Computed values

tetragonal Al4Mg8Ba in I4/mmm, No. 139, neutral native Ba interstitial (Ba(i)), 52-atom cell, from the pure elements by HSE06 (remark: doubtful: it includes the strain energy of another functional's geometry) → E_form 3.0 eV
trigonal AgAu in P-3m1, No. 164, (0001) facet, 9.5 Å film by PBEsol → E_surf 0.9 J/m2
hexagonal AuSrP in P63/mmc, No. 194, (11-20) facet, 6.5 Å film by LAK (remark: doubtful: it includes the strain energy of another functional's geometry) → E_surf 0.8 J/m2
tetragonal PtSnO4 in I41md, No. 109, (110) facet, 6.9 Å film by r2SCAN → E_vac − E_VBM 6.9 eV
In7GaP4As4 in R3m by HSE06 → computed widest DOS gap near the Fermi level E_F 0.624 eV, computed occupied-unoccupied gap 0.624 eV
orthorhombic Ni5PtPd2 in Cmmm, No. 65 by r2SCAN (remark: doubtful: it includes the strain energy of another functional's geometry) → alloy formation enthalpy from the Cmmm parent compounds Pt3Ni5 and Pd3Ni5 4.827 meV/atom
CdRh4Zn2Ge in P4/mmm by HSE06 → volume per atom 14 Å3/atom
hexagonal BiInAu in P63mc, No. 186 by PBEsol → density of states within about 0.2 eV of the Fermi energy 0.461 states/eV per atom, Hill shear modulus 6.96 GPa, polycrystalline Young's modulus (Hill) 20.17 GPa, C11 75.55 GPa, C12 66.24 GPa, C13 57.69 GPa
TaMoWAl in I4/mmm by PBEsol → volume per atom 16 Å3/atom
InSrP, thin film exposing the (100) face, about 7 Å thick (on the ordered crystal's own axes), with Ca for the outermost Sr by r2SCAN → work function 4.1 eV
monoclinic SnIrSe in P21/c, No. 14, (100) facet, 11.8 Å film by mTASK → computed band gap 0.4 eV
Engel's salt (KMgH9C2O10), neutral H vacancy (V(H)) (site 1 of 5), 46-atom cell by LDA → total spin moment per cell 1 Bohr magnetons, highest spin moment of any atom 0.297 Bohr magnetons
trigonal ZnVSrF6 in P312, No. 149, neutral Cu interstitial (Cu(i)), 27-atom cell by r2SCAN → computed widest DOS gap near the Fermi level E_F 1.364 eV, computed occupied-unoccupied gap 0.000 eV
monoclinic Ga3AlAs3Sb in Cm, No. 8 by PBEsol → alloy formation enthalpy from the Pm parent compounds Ga4As3Sb and Al4As3Sb 2.256 meV/atom
2H-BaNiO3 in P63/mmc, (11-20) surface, 11.2 Å film by HSE06 → computed band gap 2.9 eV
alpha-cristobalite SiO2 in P41212, Fe substituting for Si, 6.25% Fe by DSH → computed occupied-unoccupied gap 3.385 eV, total spin moment per cell 4 Bohr magnetons, highest spin moment of any atom 4.136 Bohr magnetons
Ni2Sn in P63/mmc by MACE-MPA-0 (machine-learned potential) → Hill shear modulus 33.62 GPa, polycrystalline Young's modulus (Hill) 93.88 GPa, C11 224.1 GPa, C12 180.3 GPa, C13 68.84 GPa, C33 276.2 GPa
Ga5Al3N7P in P3m1, Ge substituting for Ga (site 3 of 5), 1 in 15 by r2SCAN → substitution energy E_sub 2.8 eV
tetragonal InPt2Sc in P4/mmm, No. 123, (110) facet, 12.1 Å film by r2SCAN+SOC → E_surf 0.9 J/m2
Co2YBGe, thin film exposing the (100) face, about 7 Å thick (on the ordered crystal's own axes), with Ni for the outermost Co by PBEsol → work function 3.7 eV
InGaS3 in Cmc21, sheet, 2 layers by LAK → E_vac − E_VBM 7.2 eV
orthorhombic NiLaSrO4 in Cmcm, No. 63 by r2SCAN+rVV10 → density of states within about 0.4 eV of the Fermi energy 0.157 states/eV per atom
rhombohedral SnPbSe2 in R-3m, No. 166, (11-20) facet, 4.3 Å film by optB88-vdW → E_vac − E_CBM 3.6 eV
orthorhombic In2NAs in Pmc21, No. 26, (110) facet, 16.9 Å film by HSE06 → computed lowest direct bandgap 0.685 eV
tetragonal Zn4MgSe5 in I-4, No. 82, (100) facet, 13.5 Å film by PET-OMat-S (machine-learned potential) → E_surf 0.6 J/m2
orthorhombic HgCs2Te2 in Ibam, No. 72 by PBEsol (remark: doubtful) → m_h* (harmonic average over directions) 1.135 m_0
hexagonal Rh3HfGe2 in P63/mmc, No. 194, Nb substitutional on Hf (Nb(Hf)), 1 in 6 by HISS → density of states within about 0.4 eV of the Fermi energy 0.195 states/eV per atom
triclinic Al2In2Cu4S6TeSe in P1, No. 1 by rVV10 (remark: doubtful: it includes the strain energy of another functional's geometry) → alloy formation enthalpy from the P1 parent compounds Cu2InAlS3Se and Cu2InAlS3Te 3.168 meV/atom
tetragonal Pb2SeTe in I41/amd, No. 141 by r2SCAN → computed lowest direct bandgap 0.709 eV [experiment: PbSe0.5Te0.5 (alloy, Fm-3m): band gap 0.3 eV (300 K, optical gap)]
triclinic Al3NiY3 in P-1, No. 2, neutral native Ni interstitial (Ni(i)), 28-atom cell, from the pure elements by r2SCAN+rVV10 → E_form 0.1 eV
rhombohedral CdPb3S2Se2 in R-3m, No. 166, (11-20) facet, 4.2 Å film by HSE06 → E_surf 0.1 J/m2
cubic RhZrMg2 in F-43m, No. 216, Cd substitutional on Mg (Cd(Mg)) (next to 4 Mg and 4 Zr), 1 in 16 by PBEsol → density of states within about 0.4 eV of the Fermi energy 0.825 states/eV per atom